Calculated properties

DFT (LDA) gives tetragonal zirconia(100) (9.0 Å thick film) an electron affinity of 2.73 eV. In the lab, ZrO2 (phase not stated) shows an electron affinity of 2.5 eV.
DFT-r2SCAN predicts that Pb incorporated on the Ga sublattice (next to 2 N) in Ga4NAs2Sb [#25] (substitution level 1/16) has a substitution energy of 0.10 eV.
DFT-PBEsol predicts that a neutral vacancy on the Si sublattice in hexagonal pentatantalum trisilicide (Ta-rich case, periodic cell with 32 atoms) has a formation energy of 2.29 eV.
rSCAN gives rutile titanium dioxide(100) [#136] (4.6 Å thick film) a computed smallest direct gap of 3.721 eV. In experiments on bulk TiO2 (rutile, P42/mnm), the smallest direct gap is 3.2 eV.
DFT (LDA) gives MnP-type WP [Pnma] a volume of 14.1 Å³ per atom. When it is measured, the volume is 14.39 Å³/atom (diffraction).
SevenNet-l3i5 (machine-learned potential) gives CoPtCu [#156] a formation energy of 0.03 eV per atom.
HSE06@PBE predicts that alpha-lithium gallate(11-20) (7.3 Å thick film) has an ionization energy of 7.14 eV.
DFT (LDA) gives Hg3ZnSe2TeS [#6] an energy of mixing from Hg3ZnSe2Te2 and Hg3ZnSe2S2 in the Pm structure of 18.76 meV/atom.